formula & symmetry & system & theory & remark & volume [Å³/atom] & observed \\
\hline
tetragonal Fe$_{6}$CoPt & P4/mmm & -1.2% uniaxial strain along [110] & DFT (PBE) & - & 12.3 & - \\
monoclinic AlB$_{3}$N$_{4}$ & C2/m & -0.5% biaxial strain in the (001) plane & rVV10 & doubtful: the cell may not be fully relaxed & 9.2 & - \\
tetragonal Sr$_{3}$Co$_{2}$O$_{5}$Cl$_{2}$ & I4/mmm & -1% biaxial strain in the (001) plane & DFT (PBEsol) & - & 14.5 & unstrained Sr3Co2O5Cl2 (I4/mmm): volume = 15.33 Å³/atom (diffraction) \\
antifluorite Mg2Sn & Fm-3m & at 0.5 GPa & MACE-MPA-0 (machine-learned potential) & - & 25.6 & Mg2Sn (Fm-3m) at ambient pressure: volume = 25.80 Å³/atom (diffraction) \\
rhombohedral LaAlO3 & R-3c & +2.4% uniaxial strain along [1-100] & DFT (LDA) & - & 10.7 & unstrained LaAlO3 (R-3c): volume = 10.85 Å³/atom (diffraction) \\
PrMn3C2 & P6/mmm & - & PET-OMat-S (machine-learned potential) & - & 11.3 & - \\
Ti2NbTa2C5 & R3m & -1% uniaxial strain along [1-100] & PET-OMat-S (machine-learned potential) & - & 10.8 & - \\
rhombohedral HgZn$_{2}$O$_{3}$ & R3 & - & vdW-DF-C09 & - & 13.5 & - \\
berthierite (FeSb$_{2}$S$_{4}$) & - & - & DFT (LDA) & - & 18.8 & volume = 21.77 Å³/atom (diffraction) \\
orthorhombic ZrTi$_{9}$Ge$_{6}$ & Amm2 & +0.8% biaxial strain in the (010) plane & PET-OMat-S (machine-learned potential) & - & 16.7 & - \\
tetragonal BaSrIrO$_{4}$ & I4mm & -1% biaxial strain in the (001) plane & DFT (PBEsol) & - & 14.2 & - \\
orthorhombic InGa$_{2}$P$_{3}$ & Imm2 & - & GFN1-xTB (tight binding) & - & 23.4 & - \\
Tl3AsSe2S & Cm & at 8 GPa & DFT (PBEsol) & - & 22.6 & - \\
high-temperature hexagonal CsCuCl$_{3}$ & - & - & DFT (PBE) & - & 28.2 & CsCuCl3 (P6122): volume = 26.94 Å³/atom (diffraction) \\
cubic Na$_{3}$Hg & Fm$\bar{3}$m & - & WC & - & 27.7 & - \\
orthorhombic HfZr$_{3}$S$_{8}$ & Pmmm & - & MACE-MPA-0 (machine-learned potential) & - & 20.4 & - \\
orthorhombic Hg$_{2}$ZnTe$_{3}$ & Imm2 & +1% uniaxial strain along [010] & Stillinger-Weber (force field) & - & 31.9 & - \\
trigonal Sn$_{3}$S$_{4}$Se$_{2}$ & P3m1 & - & PBE+D3(BJ) & - & 23.4 & - \\
triclinic CuWO$_{4}$ & P$\bar{1}$ & +3% biaxial strain in the (010) plane & CHGNet 0.3.0+D3(BJ) (machine-learned potential) & - & 11.7 & unstrained CuWO4 (P-1): volume = 11.02 Å³/atom (diffraction) \\
tetragonal Ge$_{3}$Sn & P$\bar{4}$m2 & -2% biaxial strain in the (100) plane & MACE-MPA-0 (machine-learned potential) & - & 25.5 & - \\
cubic LiAg$_{3}$ & Pm$\bar{3}$m & - & DFT (r2SCAN) & - & 16.5 & - \\
tetragonal Mo$_{2}$N & I4$_{1}$/amd & -1.2% biaxial strain in the (001) plane & DFT (PBEsol) & - & 11.6 & unstrained Mo2N (I41/amd): volume = 11.76 Å³/atom (diffraction) \\
tetragonal Pb$_{2}$SnNbO$_{6}$ & P4/mmm & - & DFT (LDA) & - & 13.0 & - \\
Ca2Mg3Si & R-3m & - & DFT (PBE) & - & 24.9 & - \\
tetragonal CaSrO$_{2}$ & P4/mmm & - & PET-OMat-S (machine-learned potential) & - & 18.0 & - \\
cubic NiAs$_{2}$ & Fm$\bar{3}$m & +1% uniaxial strain along [110] & DFT (PBE) & - & 17.1 & unstrained NiAs2 (Pnnm): volume = 16.29 Å³/atom (diffraction) \\
orthorhombic Fe$_{2}$PtNi & Pmmm & +3% biaxial strain in the (010) plane & DFT (PBEsol) & - & 12.5 & - \\
tetragonal IrNiSi$_{4}$ & P4/mmm & - & DFT (PBEsol) & - & 14.1 & - \\
tetragonal Pb$_{2}$SeTe & P4mm & -1% uniaxial strain along [001] & DFT (LDA) & - & 29.7 & - \\
orthorhombic ScBN$_{2}$ & Pmm2 & - & rev-vdW-DF2 & - & 10.2 & - \\
rhombohedral WMoC & R3m & - & optB88-vdW & - & 12.5 & - \\
1T-VTe$_{2}$ & - & +2% uniaxial strain along [0001] & PBE+D3(BJ) & - & 23.6 & unstrained VTe2 (C2/m): volume = 24.47 Å³/atom (diffraction) \\